Computed values

| compound | space group | case | theory | remark | longitudinal speed of sound in a polycrystal [km/s] | transverse speed of sound in a polycrystal [km/s] | elastic Debye temperature [K] | observed |
|---|---|---|---|---|---|---|---|---|
| Mg7Ta | Fm-3m | - | DFT (PBE) | - | 5.161 | 2.929 | 351.0 | - |
| B2 InRh | - | - | PET-MAD-S 1.6 (machine-learned potential) | - | 4.354 | 2.133 | 280.2 | - |
| cubic BaZrO<sub>3</sub> | Pm-3m | - | CHGNet 0.3.0 (machine-learned potential) | - | 6.362 | 3.404 | 454.9 | Debye temperature = 544 K (from elastic constants, ultrasonic pulse echo) |
| B1 InN | - | - | AM05 | - | 6.029 | 3.497 | 493.8 | InN (P63mc): Debye temperature = 660 K (298 K) |
| LaZn | Pm-3m | - | MACE-MPA-0 (machine-learned potential) | - | 3.386 | 1.855 | 206.2 | - |
| SnZn<sub>3</sub>Zr<sub>4</sub>O<sub>12</sub> | Im-3 | - | MACE-MPA-0 (machine-learned potential) | - | 6.696 | 3.344 | 480.6 | - |
| bcc V | - | - | PET-OMat-S (machine-learned potential) | - | 5.372 | 1.371 | 196.0 | longitudinal speed of sound = 6.15 km/s, transverse speed of sound = 2.78 km/s (polycrystal, 295 K, ultrasonic interferometry), Debye temperature = 390 K (bcc, mean value) |
| SrMgGe | F-43m | same cell size and shape as CaMgGe | SevenNet-l3i5 (machine-learned potential) | - | 5.100 | 2.480 | 279.3 | - |
| LaPd<sub>3</sub>Se<sub>4</sub> | Pm-3n | - | DFT (PBE) | doubtful | 4.070 | 1.868 | 221.8 | - |
| antifluorite Mg<sub>2</sub>Ge | - | - | DFT (LDA) | - | 6.074 | 3.825 | 456.6 | Debye temperature = 363 K (300 K) |
| MgPbAl<sub>4</sub>O<sub>8</sub> | F-43m | same cell size and shape as MgCdAl<sub>4</sub>O<sub>8</sub> | MACE-MPA-0 (machine-learned potential) | - | 7.077 | 2.902 | 449.6 | - |
| CoSb<sub>3</sub> skutterudite | - | - | SevenNet-0 (machine-learned potential) | - | 3.813 | 1.627 | 190.4 | longitudinal speed of sound = 4590 m/s (skutterudite), transverse speed of sound = 2788 m/s (skutterudite, 298 K), Debye temperature = 307 K (skutterudite, 298 K, from elastic constants, 99.5% dense) |
| TiN | Fm-3m | same cell size and shape as ScN | PET-OMat-S (machine-learned potential) | - | 7.504 | 4.465 | 651.4 | unstrained TiN (B1, Fm-3m): Debye temperature = 636 K (calorimetric, computed per mole of metal atoms only, low-temperature specific heat); unstrained TiN (Fm-3m): longitudinal speed of sound = 9.4 km/s (Brillouin scattering), transverse speed of sound = 5.72 km/s (Brillouin scattering) |
| Sr2WMoO6 | Fm-3m | - | PET-OMat-S (machine-learned potential) | - | 5.712 | 2.790 | 388.8 | - |
| NaCl-type SnSe | - | - | DFT (PBE) | - | 3.943 | 2.311 | 250.6 | SnSe (Pnma): transverse speed of sound = 1250 m/s (ultrasonic pulse echo); SnSe (orthorhombic, Pnma): Debye temperature = 210 K (80 K); SnSe (α, Pnma): longitudinal speed of sound = 2717 m/s |
| Ti<sub>4</sub>GeC<sub>3</sub> | P-43m | - | PET-MAD-S 1.6 (machine-learned potential) | - | 6.285 | 2.213 | 302.1 | - |
| L21 MnFe<sub>2</sub>Al | - | - | MACE-MPA-0 (machine-learned potential) | - | 6.518 | 3.549 | 520.1 | - |
| cubic CaTiO<sub>3</sub> | Pm-3m | - | MACE-MPA-0 (machine-learned potential) | - | 9.060 | 5.133 | 747.3 | CaTiO3 (Pnma): Debye temperature = 750 K; CaTiO3 (orthorhombic, Pnma): transverse speed of sound = 5.07 km/s (polycrystal); CaTiO3 (perovskite, Pnma): longitudinal speed of sound = 8.84 km/s (isotropic aggregate) |
| full-Heusler NbFe<sub>2</sub>Al | - | - | MACE-MPA-0 (machine-learned potential) | - | 7.372 | 4.160 | 585.9 | - |
| MnCo<sub>3</sub> | Pm-3m | - | MEAM (force field) | - | 5.778 | 2.916 | 435.5 | - |
| Sc3BPb | Pm-3m | - | DFT (PBE) | - | 5.407 | 3.396 | 405.9 | - |
| CoMgAl<sub>4</sub>O<sub>8</sub> | F-43m | - | rigid-ion Morse (force field) | - | 8.879 | 4.500 | 712.0 | - |
| antiperovskite Mn<sub>3</sub>GaC | - | - | PET-OMat-S (machine-learned potential) | - | 5.966 | 3.322 | 495.3 | - |
| AuInSn | F-43m | - | PET-OMat-S (machine-learned potential) | - | 2.746 | 1.261 | 143.7 | - |